Computed values

| crystal | space group | system | theory | remark | highest spin magnetic moment among all atomic sites [μB] | observed |
|---|---|---|---|---|---|---|
| orthorhombic Sc2TaNbRu2Fe2 | Pma2, no. 28 | 2 + 2 superlattice | PBE | doubtful | 0.338 | - |
| hexagonal LaCeBr6 | P-6, no. 174 | - | rSCAN | - | 0.990 | - |
| NiClBr | - | two-dimensional structure | HSE06 | - | 1.612 | - |
| MnBi2Te4 | - | two-dimensional structure, two layers, turned 180°, Te over Te | PBE+rVV10L+U | - | 4.492 | - |
| 2H-barium manganese trioxide | P63/mmc, no. 194 | - | PBE | not the ground state | 2.451 | ordered moment = 1.31 μB (for Mn, 1.7 K, neutron powder diffraction) |
| CrPCl | - | sheet | LDA | - | 2.162 | - |
| trigonal CuGeO2 | P3m1, no. 156 | - | MS2 | - | 0.213 | - |
| double perovskite barium manganese tungstate | Fm-3m, no. 225 | - | r2SCAN | - | 4.188 | ordered moment = 4.5 μB (for Mn, give or take 0.1, at 2 K, by neutron diffraction, on a powder) |
| hexagonal SrEuTl4 | P-6m2, no. 187 | 1 + 1 superlattice | PW91+U | - | 6.899 | - |
| cobaltous chloride (CoCl2) | - | two-dimensional structure, two layers, parallel, Cl over a deeper Cl | PBEsol | - | 2.441 | - |
| cobaltous iodide (CoI2) | - | two-dimensional structure, two layers, parallel, I over I | HSE06 | - | 1.356 | - |
| tetragonal HfVO4 | I-4m2, no. 119 | - | PBE | - | 1.174 | - |